Calculated properties

Task: estimate the DFT-r2SCAN result for tetragonal AgLiHgSiS4 in I-4.
Answer: lowest q = 0 optical phonon frequency ν_opt (minus sign if imaginary) 34.40 cm^-1

Task: estimate the DFT-HSE06 result for orthorhombic Ag2SOH2 in Pmn21.
Answer: computed bandgap 1.9 eV

Task: estimate the r²SCAN+D3(BJ)-ATM result for ZrPd2 in I4/mmm (on the lattice of TiPd2) (remark: doubtful).
Answer: mean Fermi velocity ⟨vF⟩ 4.192 10⁵ m/s

Task: estimate the MS-B86bl result for Co2C in Pnnm (-2.25% biaxial strain in the (001) plane).
Answer: D(E) averaged from about 0.2 eV below to about 0.2 eV above EF 0.856 states/eV per atom, total energy per atom referenced to zero strain 12.90 meV/atom and mean in-plane normal stress in the tension-positive convention -10.73 GPa

Q: What does r²SCAN+D3(BJ)-ATM give for orthorhombic YAgSSe in Cmm2 (+2.25% [010] uniaxial strain) (remark: doubtful)?
A: The static dielectric constant κ is 18.

Q: What does r²SCAN+D3(BJ)-ATM give for orthorhombic Al6NP5 in Pmm2?
A: The E_f is -0.8 eV per atom.

Task: estimate the DFT-HSE06 result for monoclinic Ca2P2O7 (dicalcium pyrophosphate) in C2/m.
Answer: computed minimum direct band gap 7.398 eV

Q: What does DFT-PBEsol give for monoclinic ZrZnGa in C2/m?
A: The longitudinal acoustic velocity (polycrystalline average) is 5.468 km s⁻¹, the polycrystalline transverse sound velocity is 3.179 km s⁻¹ and the Debye characteristic temperature from elastic data is 411.1 K.

Experimentally, unstrained NaH2N (Fddd) has a highest zone-centre phonon of 3258 cm⁻¹ (powder, 295 K, Raman spectroscopy).
Task: estimate the PBEsol+D3(BJ) result for tetragonal NaH2N in P-421m (biaxially strained by -1.5% in the (001) plane) (remark: without LO-TO splitting).
Answer: ω_max(Γ) 3192 cm^-1

Task: estimate the DFT (LDA) result for rhombohedral SnSiO3 in R-3 (remark: doubtful: it includes the strain energy of another functional's geometry).
Answer: E_f -2.5 eV per atom

Task: estimate the DFT-HSE06 result for orthorhombic RbMgCuSe2 in Cmme.
Answer: effective mass of electrons 0.43 m₀

Task: estimate the DFT-r2SCAN result for trigonal HfTi2S2Se4 in P3m1.
Answer: computed bandgap 0.0 eV

Task: estimate the MACE-MPA-0 (machine-learned potential) result for Nb4ZnC2P in P-6m2.
Answer: lowest q = 0 optical phonon frequency ν_opt (minus sign if imaginary) 84.18 cm^-1

Q: What does DFT-PBEsol give for rhombohedral SrNi2Cd in R-3m?
A: The B0 is 62 GPa.

Q: What does PET-OMAD-S (machine-learned potential) give for orthorhombic Rb3AuCl2 in Immm?
A: The lowest q = 0 optical phonon frequency ν_opt (minus sign if imaginary) is 38.21 cm^-1.

Task: estimate the DFT-HSE06 result for MgBeZn2Te4 in R3m (-2.4% biaxial strain in the (10-10) plane).
Answer: lowest q = 0 optical phonon frequency ν_opt (minus sign if imaginary) 31.64 cm^-1